First-principles data

| Crystal | Space group | System | Theory | Remark | Result | experimental value |
|---|---|---|---|---|---|---|
| PbTi2GeO6 | P4mm | - | rev-vdW-DF2 | - | average volume per atom 13.0 A^3/atom | - |
| InI (indium monoiodide) | - | ultrathin sheet | HSE06@PBE | - | conduction band minimum below the vacuum level 2.56 eV | - |
| ordered Cs₀.₅Rb₀.₅MgCl₃ | P-6m2 | - | PET-MAD-S 1.6+D3(BJ) (machine-learned potential) | - | average volume per atom 26.8 A^3/atom | - |
| SnSiO4 | Cmmm | +1.5% biaxial strain in the (010) plane | r2SCAN+rVV10 | - | effective mass of electrons 0.28 m_e | - |
| ScBN₂ | P3m1 | - | GW (G₀W₀@PBE) | - | theoretical electronic band gap 2.92 eV | - |
| MoNbTe₄ | P-6m2 | - | rVV10 | - | density 7.095 g/cm3; average nearest-neighbor distance 2.803 Å; length of lattice vector a 3.668 Å; lattice parameter c 14.04 Å; avg. NN distance at the Nb site (6 neighbors) 2.828 Å | - |
| In₂B₃N₅ | Fmm2 | - | rev-vdW-DF2 | - | longest In–X distance (X = first-shell neighbor) 2.063 Å | - |
| HgCr2S4 | Fd-3m | - | HSE06 | - | highest spin moment of any atom 3.102 μB | ordered moment = 2.71 μB (for Cr, 4.2 K) |
| InGaAl2O6 | R3 | - | MACE-MPA-0 (machine-learned potential) | without LO-TO splitting | highest Γ-point phonon frequency 670 cm⁻¹ | - |
| Sb2SeTe2 | - | sheet, +4.8% biaxial strain in its plane | PBE | without LO-TO splitting | highest Γ-point phonon frequency 161 cm⁻¹ | - |
| PbZnSeTe | R3m | - | r²SCAN | without LO-TO splitting | highest Γ-point phonon frequency 183 cm⁻¹ | - |
| K₂HfF₆ (potassium hafnium fluoride) | C2/c | (001) in-plane biaxial strain of +2% | PET-OMAD-S (machine-learned potential) | - | average volume per atom 14.6 A^3/atom | - |
| BaAl₂TiO₆ | I-42m | - | rigid-ion Morse (force field) | - | average volume per atom 11.1 A^3/atom | - |
| YAl3N4 | Pm-3m | - | HSE06 | - | theoretical minimum vertical band gap 2.673 eV | - |
| CuGeSeTe | P4/mmm | - | PET-OMat-S (machine-learned potential) | - | average volume per atom 21.6 A^3/atom | - |
| ScCu₂GaO₄ | P-3m1 | (0001) in-plane biaxial strain of -1.5% | PBE | - | theoretical electronic band gap 0.97 eV | - |
| La₂YLuO₆ | P3m1 | (0001) in-plane biaxial strain of -2.25% | PBE | doubtful | directionally averaged hole effective mass (harmonic mean) 1.281 m_e | - |
| Sn3GeSi3 | Cm | +0.75% shear strain between [001] and [010] | r²SCAN | - | average nearest-neighbor distance 2.478 Å; shortest Sn–neighbor distance in the first coordination shell 2.576 Å; longest Sn–X distance (X = first-shell neighbor) 2.828 Å | - |
| Pd₃NiCu₂B | Fd-3m | - | PBE | - | length of lattice vector a 11.20 Å | - |
| Mn₂AuZn | P4/mmm | sheared by +1.12% between the [001] and [110] axes | SevenNet-l3i5 (machine-learned potential) | doubtful: it relaxed to a cell whose proportions differ from the given one's by over 8% | strain energy 0.284 meV/atom; τ 0.512 GPa | - |
| Ti₂NbN₃ | Cmcm | - | vdW-DF-cx | - | average volume per atom 9.9 A^3/atom | - |
| B4 magnesium monoxide | - | uniaxial ε_[11-20] = +1.6%, ε⊥ = 0 | HSE06@PBE | - | theoretical electronic band gap 4.95 eV | unstrained MgO (Fm-3m): band gap = 7.7 eV (approximate) |
| CrMnV₂O₈ | C2/m | (001) in-plane biaxial strain of -1% | MACE-MPA-0 (machine-learned potential) | - | average volume per atom 12.5 A^3/atom | - |
| PbSnO₃ (lead metastannate) | Pm-3m | lattice fixed to that of PbTiO₃ | PBE | - | theoretical electronic band gap 2.54 eV | unstrained PbSnO3 (Fd-3m): band gap = 2.8 eV (powder, UV-vis diffuse reflectance) |